SnTiZn (space group P63/mmc) | PET-OMat-S (machine-learned potential) | lowest optical phonon frequency at Γ (imaginary shown as negative) 58.15 cm⁻¹
Sn2Au3Ni3 (space group P-6m2) | MACE-MPA-0 (machine-learned potential) | formation energy 0.01 eV per atom
CoAg (space group P-3m1) | EAM (force field) | Voigt–Reuss–Hill shear modulus 47.11 GPa | isotropic Young's modulus in the Voigt–Reuss–Hill (VRH) scheme 127.2 GPa | second-order elastic constant C11 211.1 GPa | second-order elastic constant C12 120.9 GPa | second-order elastic constant C13 94.59 GPa | second-order elastic constant C33 227.9 GPa
ScInSTe2, nanosheet, both in-plane lattice constants changed by -2% | HSE06 (remark: doubtful) | electron affinity χ 4.38 eV
PHF2 (space group P212121), biaxial ε_∥ = -1.5%, (001) plane | PET-OMat-S+D3(BJ) (machine-learned potential) | E(ε) − E(0) 0.545 meV/atom | direction-averaged in-plane stress σ_ip (positive for tension) -0.469 GPa
NbTi2Zr4N7 (space group R-3m), biaxial ε_∥ = -0.5%, (0001) plane | PBE | unit-cell parameter a 3.152 Å | c 54.50 Å | density 6.924 g/cm^3 | average nearest-neighbor distance 2.222 Å | shortest Nb nearest-neighbour distance 2.222 Å | maximum distance from Nb to its first-shell neighbors 2.222 Å
VZnSrO4 (space group I4mm) | PBEsol | DOS near E_F (about ±0.2 eV) 0.496 states/eV per atom | spin polarization P close to the Fermi level 72.76 % | maximum spin magnetic moment on a single atom 0.606 Bohr magnetons
AlScCu2O4 (space group P2/m) | PBE | computed E_gap 2.00 eV
AgCoNiAl3 (space group P3m1) | PBE | DOS near E_F (about ±0.2 eV) 0.453 states/eV per atom
VTl2KF6 (space group P-1) | r2SCAN | maximum spin magnetic moment on a single atom 1.850 Bohr magnetons
WSi2 (space group Fm-3m) | WC (remark: doubtful: it includes the strain energy of another functional's geometry) | structural energy difference relative to the P6222 form 824.7 meV/atom
SnF2 (space group P42/mnm) | HSE06@PBE | computed lowest direct bandgap 3.849 eV
Ga7AlP3As5 (space group Pm), -1% biaxial strain in the (001) plane | HSE06@PBE | computed E_gap 1.83 eV
ZnCd2Te3 (space group I-4m2) | HSE06@PBE | computed E_gap 1.61 eV
cubic perovskite PbCsBr3, biaxial ε_∥ = -1.5%, (111) plane | PET-OMat-S (machine-learned potential) | V/N 42.9 A^3/atom [measured: unstrained PbCsBr3 (Pm-3m): volume = 40.45 Å³/atom (diffraction)]
Pb2SnZr3O9 (space group P-3m1) | PBEsol | hole effective mass (harmonic mean over directions) 0.477 m_0
Ge7C3 (space group Imm2) | PBEsol | computed E_gap 0.00 eV
ordered W0.5Mo0.5Se2, nanosheet | SCAN | hole effective mass (harmonic mean over directions) 0.502 m_0
CSi3 (space group C2) | PBE+SOC (remark: doubtful: it includes the strain energy of another functional's geometry) | formation energy 0.39 eV per atom
Tl2GeCl3I3 (space group R3m), biaxial ε_∥ = +3%, (0001) plane | rev-vdW-DF2 | E(ε) − E(0) 4.337 meV/atom | direction-averaged in-plane stress σ_ip (positive for tension) 0.733 GPa
Ruddlesden–Popper TiLaKO4, biaxial ε_∥ = +0.8%, (001) plane | HSE06 | computed lowest direct bandgap 4.205 eV [measured: unstrained TiLaKO4 (P4/nmm): band gap = 4.09 eV (powder)]
NaLaSn2O6 (space group I-42m), -1% biaxial strain in the (110) plane | MACE-MPA-0 (machine-learned potential) | E(ε) − E(0) 2.461 meV/atom | direction-averaged in-plane stress σ_ip (positive for tension) -3.023 GPa
WHfCN (space group R3m), at 10 gigapascals | MACE-MPA-0 (machine-learned potential) | V/N 10.7 A^3/atom
GeSb2Se2Te2 (space group Imm2) | LDA | V/N 28.5 A^3/atom